Simulation summary

formula  symmetry  system  functional  remark  result  lab value
ScIrCoAl  F-43m  -  HSE  -  volume per atom 14.0 Å^3/atom  -
hexagonal LaAlGe  P6/mmm, No. 191  -  r²SCAN  -  ΔHf -0.66 eV per atom  -
rhombohedral Na2SiSeO6  R3, No. 146  +1.5% isotropic strain within the (11-20) plane  r²SCAN  -  static dielectric constant κ 7.8  -
monoclinic Pt3Se4TeS  Cm, No. 8  -  LDA  doubtful: it includes the strain energy of another functional's geometry  ΔHf -0.40 eV per atom  -
GaAsSiO  P4/nmm  on the lattice of CrAsSiO  r²SCAN  -  lowest ω_opt(Γ) (< 0 if imaginary) -43.14 1/cm  -
tetragonal YFe2SiP  I4mm, No. 107  -  TM  -  ΔHf -0.93 eV per atom  -
BiSeBr  P21/m  +3.38% shear strain between [010] and [100]  HSE06+D3  without LO-TO splitting  maximum zone-center phonon frequency (no LO-TO splitting) 186 1/cm  BiSeBr (Pnma): highest zone-centre phonon = 180 cm⁻¹ (film, Raman)
rhombohedral InAlNSb  R3m, No. 160  -  r²SCAN  -  ΔHf -0.05 eV per atom  -
In2Ga2SbAs3  C2  -  HSE  -  ΔHf -0.35 eV per atom  -
SnSiSe3  P21/c  -  mTASK  -  electron effective mass 0.64 m_0  -
B2 NiAl  -  shear strain of +4.5% between the [001] and [110] directions  EAM (force field)  -  lowest ω_opt(Γ) (< 0 if imaginary) 297.9 1/cm  -
rhombohedral Pb3Cd2S3Te2  R3m, No. 160  -  r²SCAN  -  theoretical lowest direct bandgap 1.190 eV  -
cubic CoNi3Mn4  Im-3m, No. 229  -  PBEsol+DMFT  -  largest local d moment surviving at long times in the paramagnet 3.573 μB; maximum instantaneous local moment of a d shell 3.720 μB  -
tetragonal InGa2N3  I-4m2, No. 119  under uniaxial strain of +1.5% in the [001] direction  LDA  -  theoretical lowest direct bandgap 0.678 eV  -
IrWO4  I41md  -  HSE12s  doubtful  theoretical bandgap energy 1.33 eV  -
NbRh3  Pm-3m  +3% biaxial strain in the (110) plane  PET-OMat-S (machine-learned potential)  -  lowest ω_opt(Γ) (< 0 if imaginary) 95.54 1/cm  -
tetragonal Hg4SSe2Te  P-4m2, No. 115  -  GGA-PBEsol  -  ΔHf -0.17 eV per atom  -
2H-SiC  P63mc  +0.5% uniaxial strain along [11-20]  Tersoff (force field)  -  volume per atom 10.1 Å^3/atom  unstrained SiC (P63mc): volume = 10.34 Å³/atom (diffraction)
orthorhombic PbTi2SnO6  Amm2, No. 38  +1.2% isotropic strain within the (001) plane  mBEEF  -  energy difference ΔE with respect to the unstrained lattice 2.303 meV/atom; average of the two in-plane principal stresses (tension taken as positive) 2.547 GPa  -
tetragonal PdAl5  I4/mcm, No. 140  -  HSE  -  theoretical bandgap energy 0.00 eV  -
baddeleyite-type NbNO  P2_1/c, No. 14  -  HSE  -  theoretical lowest direct bandgap 2.934 eV  NbNO (P21/c): band gap = 2.1 eV (film)
orthorhombic CaLuNO  Pmma, No. 51  -  SevenNet-l3i5 (machine-learned potential)  -  volume per atom 16.2 Å^3/atom  -
monoclinic Sc4GeSe2O  P2/m, No. 10  -  GGA-PBEsol  -  electronic density of states near the Fermi level (within about 0.2 eV) 0.427 states/eV per atom; modulus of rigidity (Hill average) 61.06 GPa; modulus of elasticity (Hill average) 151.7 GPa; ν (Hill average) 0.242; vL (polycrystal) 5.973 km s⁻¹; transverse sound velocity vt of the polycrystalline aggregate 3.485 km s⁻¹  -
NbNi3  Pmmn  +2% uniaxial strain along [010], other dimensions held  r²SCAN  -  electronic density of states near the Fermi level (within about 0.2 eV) 0.652 states/eV per atom; energy difference ΔE with respect to the unstrained lattice 5.585 meV/atom; σ_uniaxial (tensile > 0) 7.139 GPa  -